Computed values

Task: estimate the SG4 result for titanium platinum oxide (TiPtO4) (I4_1md) (in the SnPtO4 lattice).
Answer: calculated smallest direct gap 0.462 eV

Task: estimate the DFT-r2SCAN result for lanthanum silver nitride (La3AgN3) (P4/mmm).
Answer: resistivity from phonons at 300 K (in the basal plane) 30.76 μΩ cm, resistivity from phonons at 300 K (along c) 65.29 μΩ cm, electron-phonon coupling constant λ 0.256 and electrons' mean free path at 300 K 7.511 nm

Q: What does DFT-r2SCAN give for scandium aluminum bismuth antimonide (Sc2Al2BiSb) (I4mm)?
A: The density of states within about 0.2 eV of the Fermi level is 0.403 states/eV per atom.

Task: estimate the DFT-HSE06 result for Ta2SiP3 (P-4m2).
Answer: density of states within about 0.2 eV of the Fermi level 0.172 states/eV per atom

Task: estimate the DFT-HSE06 result for ZnSiO3 (R3c).
Answer: formation energy -2.14 eV per atom
In the lab, ZnSiO3 (phase not stated) shows a formation enthalpy of -294.6 kcal/mol (298 K).

Task: estimate the M11 result for GaAl2Bi3 (Imm2).
Answer: calculated band gap 2.75 eV

Task: estimate the PBEsol+DMFT result for RuNi3 (I4/mmm).
Answer: largest lasting moment of a d shell in the paramagnet 0.354 μB, largest instantaneous moment of a d shell 1.569 μB and mass enhancement of the quasiparticles 1.574

Q: What does HISS give for C11b Cr2Al (I4/mmm) (under biaxial strain of +0.8% in the (110) plane)?
A: The density of states within about 0.2 eV of the Fermi level is 0.383 states/eV per atom, the mean Fermi velocity is 5.572 10⁵ m/s, the energy relative to the unstrained cell is 2.177 meV/atom and the mean in-plane stress, positive in tension is 3.480 GPa.

Task: estimate the vdW-DF-C09 result for Ba1 P2 S8 Ti1 (P-3) (ε_biax = +4.5% in the (0001) plane, all other strains zero).
Answer: energy relative to the unstrained cell 28.26 meV/atom and mean in-plane stress, positive in tension 4.239 GPa

Task: estimate the DFT-r2SCAN result for InPd intermetallic (P6_3/mmc).
Answer: formation energy -0.50 eV per atom
In experiments on InPd (Pm-3m), the formation enthalpy is -122.8 kJ/mol (powder, 320 K, liquid-tin solution calorimetry).

Task: estimate the DFT-HSE06 result for NiAs-type ScTe (P63/mmc) (+2% biaxial strain in the (11-20) plane).
Answer: calculated band gap 0.00 eV

Q: What does N12-SX give for zinc-blende GaAs (F-43m)?
A: The volume is 23.1 Å³ per atom.
Experimentally, GaAs (F-43m) has a volume of 22.59 Å³/atom (diffraction).

Task: estimate the DFT-PBEsol result for Se3 Te1 Zn4 (R3m).
Answer: electron effective mass 0.08 electron masses

Task: estimate the r2SCAN+D4 result for Na4InI5 (Immm).
Answer: formation energy -1.44 eV per atom

Task: estimate the DFT-HSE06 result for Zr3MoIr2 intermetallic (Cmmm) (remark: without LO-TO splitting).
Answer: highest zone-center phonon 232 cm⁻¹

Task: estimate the PET-OMAD-S (machine-learned potential) result for Be2 Bi3 Sb1 Si2 (C2).
Answer: formation energy 0.27 eV per atom

Q: What does DFT-PBEsol give for hafnium ruthenium nitride (Hf2RuN3) (I4/mmm)?
A: The density of states within about 0.2 eV of the Fermi level is 0.355 states/eV per atom, the shear modulus (Hill average) is 92.33 GPa, the Young's modulus (Hill average) is 249.0 GPa, the elastic constant C11 is 479.4 GPa, the elastic constant C12 is 241.1 GPa and the elastic constant C13 is 133.5 GPa.

Task: estimate the DFT-r2SCAN result for Ag1 Cu1 Ge1 S4 Zn1 (I-4) (remark: without LO-TO splitting).
Answer: highest zone-center phonon 366 cm⁻¹

Task: estimate the LDA (VWN) result for barium lanthanum gallium oxide (BaLaGa2O6) (Fm-3m).
Answer: calculated band gap 0.00 eV

Task: estimate the PET-OMat-S (machine-learned potential) result for Al2 As1 Cu1 S2 (I-4m2) (in the CuAl2AsSe2 lattice).
Answer: lowest optical phonon at the zone centre (negative if imaginary) 66.20 cm⁻¹

Q: What does DFT (LDA) give for Cd1 Cu1 O1 S1 (P4/nmm) (under biaxial strain of -0.75% in the (100) plane)?
A: The density of states within about 0.2 eV of the Fermi level is 0.298 states/eV per atom.

Task: estimate the r2SCAN+rVV10 result for Rh2O3(II)-type Ga2O3 (-1% uniaxial deformation along [001]).
Answer: volume 9.3 Å³ per atom
In experiments on unstrained Ga2O3 (C2/m), the volume is 10.44 Å³/atom (273 K, diffraction).

Task: estimate the DFT-PBEsol result for mercury zinc sulfide (Hg2Zn3S5) (R3m).
Answer: calculated smallest direct gap 0.321 eV

Task: estimate the DFT-PBEsol result for strontium aluminum carbide (SrAl2C2) (P-3m1).
Answer: lowest optical phonon at the zone centre (negative if imaginary) 144.0 cm⁻¹